Q: What does DFT (PBEsol) give for ordered AlSb₀.₂₅As₀.₇₅ [P4̄3m]?
A: The orientationally averaged effective hole mass (harmonic average) is 0.196 mₑ, the Hill-averaged shear modulus G_H is 36.03 GPa, the Young's modulus E in the Hill approximation is 91.56 GPa, the highest zone-center phonon frequency of the computed cell is 382.0 cm^-1 and the energy relative to the composition-weighted average of AlAs and AlSb in their F4̄3m forms is 27.39 meV atom⁻¹.

Q: What does PET-OMAD-S (machine-learned potential) give for ordered MgSn₀.₅Si₀.₅N₂ [Pc]?
A: The Debye temperature (elastic) is 610.7 K.

Task: estimate the SevenNet-l3i5 (machine-learned potential) result for the (010) facet of ordered Mg₀.₂₅Zn₀.₇₅O [Cm] (d_slab = 4.9 Å).
Answer: surface energy σ 1.03 J/m2

Q: What does r²SCAN+rVV10 give for a sheet of GeSb2Se2Te2 [R3m] (1 layer)?
A: The calculated smallest direct gap is 0.996 eV.

Q: What does DFT (PBEsol) give for a neutral S-on-Pb antisite (site 2 of 2) in Pb3Sn3S3Te2Se [Cm] (36-atom cell, from the pure elements)?
A: The formation enthalpy is 1.73 eV.

Task: estimate the DFT (PBEsol) result for the (100) surface of SiGe [Iba2] (6.8 Å film, hydrogen-capped).
Answer: ionization potential 4.20 eV

Task: estimate the revPBE result for the (001) facet of NaBiO₂ [C2/c] (d_slab = 9.6 Å).
Answer: surface energy σ 0.28 J/m2

Measurements on HfC (phase not stated) find a mean surface energy of 2.13 J/m² (1723 K, multiphase equilibrium).
Task: estimate the DFT (r2SCAN) result for the (101̄0) facet of hafnium(IV) carbide [P6₃mc] (d_slab = 9.8 Å) (remark: doubtful: it includes the strain energy of another functional's geometry).
Answer: surface energy σ 2.18 J/m2

Task: estimate the LAK result for the (11-20) surface of InAlN2 [R3m] (9.9 Å film).
Answer: electron affinity 4.01 eV

Task: estimate the DFT (PBE) result for the (010) facet of InAl₂As₃ [Imm2] (d_slab = 12.4 Å).
Answer: surface energy σ 0.69 J/m2

Q: What does DFT (PBEsol) give for a (110) film of CoSi2 (about 9 Å thick)?
A: The unit-cell parameter a is 3.755 angstrom, the cell length b is 5.311 angstrom, the mean nearest-neighbour distance is 2.287 angstrom and the separation of the outermost nuclei along the surface normal is 7.527 angstrom.

Task: estimate the DFT (PBE) result for a neutral Au vacancy (12-fold site) in γ-brass Au₅Cd₈ (supercell of 26 atoms, under cadmium-rich conditions) (remark: doubtful).
Answer: formation enthalpy 0.00 eV

Task: estimate the HSE06@PBE result for a two-dimensional (2D) nanosheet of PbSiCTe [R3m] (1 monolayer).
Answer: calculated VBM–CBM gap 1.15 eV

Measurements on ScN (Fm-3m) find a bulk modulus of 221 GPa (powder, synchrotron XRD in a diamond anvil cell to 53.9 GPa).
Q: What does DFT (PBE) give for cubic scandium(III) nitride?
A: The bulk modulus is 199 GPa.

Q: What does DFT (r2SCAN) give for the (0001) facet of ordered Hf₀.₂₅Ti₀.₇₅ [P6₃/mmc] (d_slab = 7.0 Å)?
A: The surface energy σ is 2.15 J/m2.

In the lab, the (110) surface of InSb (F-43m) shows an ionisation energy of 4.77 eV (single crystal, (110) face, 300 K, p-type, 5e14 cm-3, photoelectric emission).
Task: estimate the rev-vdW-DF2 result for the (110) facet of zinc-blende indium monoantimonide (d_slab = 13.8 Å).
Answer: ionization potential 4.66 eV